Formula	Symmetry	Case	Functional	Remark	Result	measured
w-BN	P63mc	-3% uniaxial strain along [11-20]	QSGW	-	calculated lowest direct bandgap 10.83 eV	BN (hexagonal (layered), P63/mmc): smallest direct gap = 6.42 eV (film, 300 K, photocurrent excitation spectroscopy)
WNi$_{3}$	P6$_{3}$/mmc	-	r²SCAN	-	formation energy per atom 0.0 eV per atom	-
ordered Mg$_{0.5}$Hg$_{0.5}$Te	P$\bar{4}$m2	-	r²SCAN	doubtful: two programs disagree under PBEsol	lattice thermal conductivity κ$_{L}$ along c at 300 K 1.290 W/m·K	-
Mg3MoP4	Pmn21	-1% uniaxial strain along [100]	r²SCAN	without LO-TO splitting	highest optical phonon frequency at Γ 428 1/cm	-
chalcopyrite CuGaS2	I-42d	-	PET-OMAD-S (machine-learned potential)	-	G$_{VRH}$ 33.96 GPa; E$_{VRH}$ 89.67 GPa; elastic stiffness coefficient c$_{11}$ 110.1 GPa; elastic stiffness coefficient c$_{12}$ 69.49 GPa; elastic stiffness coefficient c$_{13}$ 70.04 GPa; elastic stiffness coefficient c$_{33}$ 109.2 GPa	-
AgSc$_{2}$In	Pmmm	-	r²SCAN	-	mass density 6.128 g/cc; mean nearest-neighbour (NN) spacing 2.988 Å; a-axis lattice constant 3.413 Å; unit-cell parameter b 3.418 Å; lattice parameter c 7.261 Å; average of the 12 shortest interatomic distances from the Ag site 3.107 Å	-
Ba$_{2}$Al$_{2}$O$_{5}$	C2/m	-	HSE	-	calculated energy band gap 5.2 eV	-
Sc$_{2}$S	P$\bar{3}$m1	-	r²SCAN	-	wavenumber of the lowest-lying optical phonon at the Brillouin zone centre (negative if imaginary) 177.7 1/cm	-
ScCuSe$_{2}$	P$\bar{4}$2$_{1}$m	-	GAM	-	volume 22 Å3/atom	-
HfRu$_{4}$Pt	F$\bar{4}$3m	-	RPA@PBEsol	doubtful: it includes the strain energy of another functional's geometry	formation energy per atom 0.0 eV per atom	-
Cs2Pb2O3	I213	-	GGA-PBEsol	-	formation energy per atom -1.3 eV per atom	-
Ag$_{2}$ZnGeTe$_{4}$	I$\bar{4}$2m	-	HISS	doubtful	calculated lowest direct bandgap 0.713 eV	-
HfVN$_{2}$	Pmmn	-	r²SCAN	not the ground state; doubtful	formation energy per atom -1.5 eV per atom	-
Zn$_{4}$Pt$_{2}$GaSi	P$\bar{6}$m2	-	r²SCAN	-	phonon-induced electrical resistivity parallel to the basal plane at 300 K 7.786 uOhm cm; e-ph resistivity at 300 K (I ∥ c) 71.42 uOhm cm; dimensionless electron–phonon coupling λ$_{el}$-ph 0.270; electron MFP at 300 K 17.78 nm	-
MgCdHg$_{3}$S$_{5}$	R3m	-	GGA-PBEsol	-	volume 25 Å3/atom	-
Sr$_{2}$MnHgO$_{2}$Se$_{2}$	Cm	-	r²SCAN+rVV10	doubtful	m$_{h}$* (harmonic average over directions) 3.534 mₑ	-